[DFT (LDA)] GaTe, neutral Ga vacancy in a sheet, under +2.4% of biaxial strain in its plane, 36-atom cell, Te-rich (remark: doubtful: it includes the strain energy of another functional's geometry): formation energy = 2.23 eV
[DFT (PBE)] PdPtTe2 (space group R3m), (11-20) surface, 8.0 Å film: mean distance to the nearest neighbour = 2.613 Å, distance between the film's outermost nuclei = 6.377 Å, shortest distance between two atoms = 2.594 Å
[DFT (PBEsol)] ordered Al0.375Ga0.625N (space group I-4m2): density = 5.093 g/cm³, mean distance to the nearest neighbour = 1.910 Å, lattice constant a = 6.302 Å, lattice constant c = 8.894 Å, mean distance from Ga to its 4 nearest neighbours = 1.947 Å, mean distance from Al to its 4 nearest neighbours = 1.898 Å
[DFT (PBEsol)] CuSe2 (space group Pa-3): density of states within about 0.4 eV of the Fermi level = 0.563 states/eV per atom
[PET-OMat-S (machine-learned potential)] Al2PSb (space group Pmm2): bulk modulus = 61 GPa
[DFT (LDA)] NiCu (space group C2/m), (001) surface, 12.6 Å film: mean distance to the nearest neighbour = 2.406 Å, distance between the film's outermost nuclei = 11.39 Å, shortest distance between two atoms = 2.385 Å
[PET-OMAD-S (machine-learned potential)] LaRu2P2 (space group I4/mmm), (101) surface, 3.8 Å film: surface energy = 1.66 J/m²
[DFT (PBEsol)] ordered RuP0.5As0.5(010) (space group Pmc21), thickness t = 19.5 Å: work function = 4.07 eV
[DFT (PBE)] zinc silicon nitride (space group R3m) (remark: doubtful): mean electronic relative permittivity = 6.252
[DFT (r2SCAN)] InS, sheet: ionization energy = 6.61 eV
[DFT (r2SCAN)] Ta2AsP (space group Imm2): density of states within about 0.4 eV of the Fermi level = 0.173 states/eV per atom
[DFT (r2SCAN)] zinc iodide, nanosheet: electron affinity = 3.04 eV
[DFT (PBEsol)] ordered Ga0.375Al0.625Sb (space group Cm) (remark: doubtful: it includes the strain energy of another functional's geometry): formation energy = -0.13 eV per atom
[hybrid DFT (HSE06)] SnPt3S8 (space group P-3m1), sheet, 1 layer: computed band gap = 2.32 eV
[LDA (VWN)] ReSTe (space group R3m), sheet, 4 layers: density of states within about 0.2 eV of the Fermi level = 0.773 states/eV per atom
[DFT (PBEsol)] ilmenite-type lithium metaarsenate: volume = 9.6 Å³ per atom; vs measured: volume 9.48 Å³/atom (diffraction)
[MACE-MPA-0 (machine-learned potential)] In2AlGa3Sb6 (space group Cm): elastic Debye temperature = 174.8 K
[PBE+D3(BJ)] zincblende Sn0.5Ge0.5 (remark: doubtful): density of states within about 0.2 eV of the Fermi level = 0.036 states/eV per atom
[DFT (r2SCAN)] rocksalt lead selenide: shear modulus (Hill average) = 28.88 GPa, Young's modulus (Hill average) = 72.93 GPa, elastic constant C11 = 125.4 GPa, elastic constant C12 = 14.15 GPa, elastic constant C44 = 18.01 GPa, Poisson's ratio (Hill average) = 0.263; vs measured: shear modulus 25.9 GPa (clausthalite), Young's modulus 66.9 GPa (clausthalite), C11 123.7 GPa (rock salt, 298 K), C12 19 GPa (300 K), C44 16 GPa (cubic), Poisson's ratio 0.29 (300 K, ultrasonic pulse-echo)
[RPBE] GaAlN2 (space group P3m1), (11-20) surface, 7.9 Å film (remark: doubtful: it includes the strain energy of another functional's geometry): surface energy = 1.85 J/m²
[rSCAN] ordered Cd0.5Zn0.5In2O4 (space group F-43m), neutral In-site vacancy, cell size N_atoms = 28: net spin moment of the cell = 3 μB, largest spin moment on one atom = 0.451 μB
[DFT (r2SCAN)] AlInO3 (space group R-3), N incorporated on the O sublattice, 1 in every 24 substituted: lattice constant a = 5.116 Å, lattice constant c = 14.05 Å, mean distance from the doped site to its 3 nearest neighbours = 2.027 Å, change in volume per atom = 0.614 %
[MACE-MPA-0 (machine-learned potential)] ordered Ba1.5Ca1.5Hg2 (space group Amm2): shear modulus (Hill average) = 8.51 GPa, Young's modulus (Hill average) = 22.60 GPa, highest zone-centre vibration of the computed cell = 125.6 cm⁻¹
[hybrid DFT (HSE06)] Pb4S3Se (space group R-3m), (10-10) surface, 6.2 Å film: ionization energy = 5.00 eV
[DFT (PBE)] pyrite-type palladium diselenide(100), thickness t = 6.2 Å: mean distance to the nearest neighbour = 2.490 Å, distance between the film's outermost nuclei = 4.836 Å, shortest distance between two atoms = 2.461 Å
[PBEsol+D3] In6P5Sb (space group Pm), Pb substituting for In (site 6 of 6), 1 in 12 (remark: doubtful: it includes the strain energy of another functional's geometry): substitution energy = 1.30 eV
[DFT (PBEsol)] CdMnSe2 (space group C2/m), neutral Cd-on-Mn antisite, 32-atom cell, from the pure elements: formation energy = -0.13 eV
[DFT (PBEsol)] breithauptite (SbNi): lattice constant a = 3.915 Å, lattice constant c = 5.072 Å, density = 8.900 g/cm³, mean distance to the nearest neighbour = 2.564 Å, mean distance from Sb to its 6 nearest neighbours = 2.592 Å; vs measured: a = 3.948, c = 5.15 Å (NiAs type), density 8.74 g/cm³ (breithauptite, X-ray density)
[MACE-MPA-0 (machine-learned potential)] LuCsS2 (space group P63/mmc), neutral Lu-site vacancy, 32-atom supercell, referenced to the pure elements: formation energy = 8.92 eV
[DFT (r2SCAN)] Nb2TaN3, (10-10)-oriented film, ~7 Å thick ({11-20} of the parent hexagonal lattice), outermost N replaced by P: computed band gap = 0.00 eV
[DFT (r2SCAN)] ordered Ga0.5Al0.5P (space group Cm): formation energy = -0.63 eV per atom
[MACE-MPA-0 (machine-learned potential)] GaAlIn2Sc2N6 (space group Cm): volume = 13.8 Å³ per atom